SrPt₂In₃ (space group P6/mmm) by r2SCAN meta-GGA -> heat of formation -0.7 eV atom⁻¹
LiMg₃ScO₅ (space group R3m) by HSE06 hybrid DFT -> calculated minimum direct band gap 4.70 eV
BaCaMo₂O₈ (space group I4̄) by HSE06 hybrid DFT -> heat of formation -2.5 eV atom⁻¹
K2CrS2 (space group Immm) by r2SCAN meta-GGA -> magnetic moment per atom 0.0 Bohr magnetons per atom
NiCoFe₄O₈ (space group R3m) by r2SCAN linear response -> linear-response spin-wave stiffness constant 284 meV Å²
Nb₄MoOs₃ (space group Im3̄m) by DFT (PBE) -> volumetric mass density 13.22 g cm⁻³, energy of cohesion 7.64 eV atom⁻¹, D(EF) 0.86 per eV per atom
LuBr₃ (space group R3̄c) by r2SCAN+rVV10 -> magnetic moment per atom 0.0 Bohr magnetons per atom
Hf4CoP (space group Fdd2) by r2SCAN meta-GGA -> maximum local magnetic moment 1.21 Bohr magnetons, net magnetization 0.00 T, magnitude of the spin polarization at the Fermi level 0.0 %, energetic preference for ferromagnetism over the lowest-lying alternative ordering -91 meV per magnetic atom
MnCoAs (space group Pnma) by r2SCAN meta-GGA -> volumetric mass density 7.48 g cm⁻³, formation energy with respect to competing phases 82 meV/atom, energy of cohesion 3.86 eV atom⁻¹, D(EF) 0.65 per eV per atom
FeCrRh₂O₆ (space group R3) by r2SCAN+U -> magnetic moment per atom 0.2 Bohr magnetons per atom
BiAsTe (space group P2₁/m) by DFT (PBE) -> volume per atom 32 Å³ per atom
Li₄Sr₃Sb₄ (space group Immm) by r2SCAN meta-GGA -> volume per atom 26 Å³ per atom; vs experiment: volume = 26.35 Å³/atom (diffraction)